First-principles data

When Zr2Ga (I4/mcm) is calculated with SCAN, the E_f is -0.57 eV atom⁻¹. As measured, Zr2Ga (I4/mcm) has a formation enthalpy of -160 kJ/mol (give or take 0.022, by direct synthesis calorimetry).

When K2CrO4 (Pnma) is calculated with revPBE+D3, the maximum phonon frequency at Γ with the non-analytical term correction is 955 cm⁻¹.